Compound  Symmetry  System  Theory  Remark  Magnetic moment [μB per atom]  experiment
trirutile CoTa2O6  -  spins ferromagnetic  r2SCAN  -  0.3  -
Fe11Ni  P-6m2  on the lattice of Ru11Ni  PBEsol  -  2.6  -
CoCu  C2/m  R-3m order  PBE  -  0.8  -
CrAlF5  Immm  -  RPBE  -  0.6  -
MnBi  Cmcm  -  revPBE  -  1.9  MnBi (NiAs type, low-temperature phase, P63/mmc): saturation moment per atom 1.92 μB
LuNi4As2  P42/mnm  -  PBE  -  0.0  -
CuCo3  P4/mmm  -  PBEsol  -  1.2  -
D03 Fe3Ga  -  -  PBE  -  1.5  -
NiFe  P-6m2  +4.5% shear strain between [1-100] and [0001]  optB88-vdW  -  1.6  unstrained Fe0.5Ni0.5 (alloy, Fm-3m): saturation moment per atom 1.65 μB (magnetisation)
Cd2V4O9F2  Cm  -  r2SCAN  -  0.2  -
cubic perovskite SrCoO3  -  -  PBEsol  doubtful  0.5  saturation moment per atom 0.5 μB (cubic perovskite)
MnCo3PbSi3  R3  -  r2SCAN  -  0.3  -